Simulation summary

With PBE, we obtain for Rb₂WCl₆ [Fm3̄m, No. 225] a volume of 29.5 Å3/atom. Experimentally, it has a volume of 27.42 Å³/atom (293 K, diffraction).

Calculations on AgCu5Al2 [R-3m] with EAM (force field) yield a volume of 13.8 Å3/atom.

Calculations on ordered GaP₀.₇₅As₀.₂₅ [R3m, No. 160] with PBE yield a volume of 22.0 Å3/atom.

Calculations on PbZnTe₂ [P4̄m2, No. 115] with PBEsol yield a volume of 36.0 Å3/atom.

With r2SCAN+rVV10, we obtain for LiBiWO₆ [Imma, No. 74] a volume of 15.7 Å3/atom.

With GFN1-xTB (tight binding), we obtain for SnGe2Si [Cm] a volume of 25.5 Å3/atom.

Calculations on WSn₃STe₇ [Pm, No. 6] with rev-vdW-DF2 yield a volume of 29.6 Å3/atom.

Calculations on AlBP₂ [C2/m, No. 12] with vdW-DF-C09 yield a volume of 15.3 Å3/atom.

With PBE, we obtain for K₄Cd₂CS₂ [P4/mmm, No. 123] a volume of 28.1 Å3/atom.

With PBEsol, we obtain for IrCuAl₂ [Cmme, No. 67] (ε_biax = -1.2% in the (010) plane) a volume of 13.0 Å3/atom.

With PBEsol, we obtain for LuRuB [P6̄2m, No. 189] (ε_biax = +1% in the (0001) plane) a volume of 13.8 Å3/atom.

With PBEsol, we obtain for ordered YSc₂.₅Ga₀.₅N₄ [P4/mmm, No. 123] a volume of 11.8 Å3/atom.